Computed values

Within PBE+D3(BJ), 1T-PtSe2 [P-3m1] is found to have a mean atomic volume of 20 A^3/atom. Experimentally, it has a volume of 20.18 Å³/atom (diffraction).

intermetallic NiCuAl2 [P4/mmm] was studied in PBE, where its mean atomic volume equals 13 A^3/atom.

CuH4P [Cmmm] (at 4 GPa) was studied in rev-vdW-DF2, where its mean atomic volume equals 8 A^3/atom.

ordered InBr0.5I0.5 [Cm] (+2% biaxial strain in the (001) plane) was studied in LDA, where its mean atomic volume equals 32 A^3/atom.

Within CHGNet 0.3.0 (machine-learned potential), TeMoO6 [P4/mbm] (at 20 GPa) is found to have a mean atomic volume of 12 A^3/atom.

Within rigid-ion Morse (force field), MgZn4O5 [R-3m] is found to have a mean atomic volume of 9 A^3/atom.

Within PBE+D3, the sodium magnesium fluoride NaMgF3 [Pnma] (+4.5% uniaxial strain along [100]) is found to have a mean atomic volume of 12 A^3/atom. Experiment gives unstrained NaMgF3 (Pnma) a volume of 11.18 Å³/atom (293 K, diffraction).

Cd3Mg3S5Te [P3m1] was studied in PBEsol, where its mean atomic volume equals 25 A^3/atom.

Within PBE, Cl2F4K2Re [P4/mmm] (at 1.5 GPa) is found to have a mean atomic volume of 20 A^3/atom.

goethite (FeHO2) [Pnma] (+2% biaxial strain in the (010) plane) was studied in PBE, where its mean atomic volume equals 9 A^3/atom. In experiments on unstrained FeHO2 (Pnma), the volume is 8.63 Å³/atom (273 K, diffraction).

L10 TiGa [P4/mmm] (+1.2% biaxial strain in the (001) plane) was studied in PBE, where its mean atomic volume equals 16 A^3/atom.

Within PBE+D3(BJ), NbW3S3Se5 [Cm] (-1.5% uniaxial strain along [001]) is found to have a mean atomic volume of 19 A^3/atom.

Within PBEsol, LiWO2 [R-3m] is found to have a mean atomic volume of 9 A^3/atom.

HINi [P6_3/mmc] was studied in PBE, where its mean atomic volume equals 18 A^3/atom.

wurtzite InSb was studied in PET-OMAD-S+D3(BJ) (machine-learned potential), where its mean atomic volume equals 33 A^3/atom. In experiments on InSb (F-43m), the volume is 34.12 Å³/atom (diffraction).

Ba2CuS3 [P-6] was studied in PW91, where its mean atomic volume equals 35 A^3/atom.

Within r2SCAN, the titanium silicide TiSi [Fm-3m] is found to have a mean atomic volume of 16 A^3/atom.

Within PBEsol, ordered In0.2Ga0.4Al0.4As [I-4m2] (+1% biaxial strain in the (001) plane) is found to have a mean atomic volume of 24 A^3/atom.

Within PBEsol, Zr3N2O3 [Cmcm] (+1% uniaxial strain along [001]) is found to have a mean atomic volume of 14 A^3/atom.

MAX-phase CCr2Ge was studied in PET-OMat-S (machine-learned potential), where its mean atomic volume equals 11 A^3/atom.

Within PET-OMat-S (machine-learned potential), RbSrLaTeO6 [F-43m] (at 4.5 GPa) is found to have a mean atomic volume of 15 A^3/atom.

Within SevenNet-0 (machine-learned potential), C1b MnNiSb (at 20 GPa) is found to have a mean atomic volume of 15 A^3/atom. In the lab, MnNiSb (F-43m) at ambient pressure shows a volume of 17.16 Å³/atom (diffraction).

Within PBE, Cd4S3Se [C2/m] (-0.5% biaxial strain in the (001) plane) is found to have a mean atomic volume of 21 A^3/atom.

Within PBE, W5Mo2C7 [Cm] (+1.2% uniaxial strain along [001]) is found to have a mean atomic volume of 11 A^3/atom.

GeSiO4 [Cmmm] (+1.2% uniaxial strain along [100]) was studied in r2SCAN, where its mean atomic volume equals 9 A^3/atom.

intermetallic ZrTa2 [I4/mmm] (-3% uniaxial strain along [001]) was studied in PBE, where its mean atomic volume equals 20 A^3/atom.

BaCa2PbSe [P4/mmm] was studied in WC, where its mean atomic volume equals 37 A^3/atom.

2H-Te2W was studied in rev-vdW-DF2, where its mean atomic volume equals 25 A^3/atom.

InAlPSb [P3m1] (-1.6% biaxial strain in the (10-10) plane) was studied in r2SCAN, where its mean atomic volume equals 27 A^3/atom.

Within r2SCAN+rVV10, B3InN4 [Imm2] is found to have a mean atomic volume of 11 A^3/atom.

the barium calcium tungsten oxide Ba2CaWO6 [I4/m] (+1.2% biaxial strain in the (110) plane) was studied in PBE, where its mean atomic volume equals 15 A^3/atom. In the lab, unstrained Ba2CaWO6 (I4/m) shows a volume of 14.81 Å³/atom (diffraction).

Within PBE+U, the rubidium cobalt oxide Rb6Co2O5 [P4_2/mnm] is found to have a mean atomic volume of 23 A^3/atom.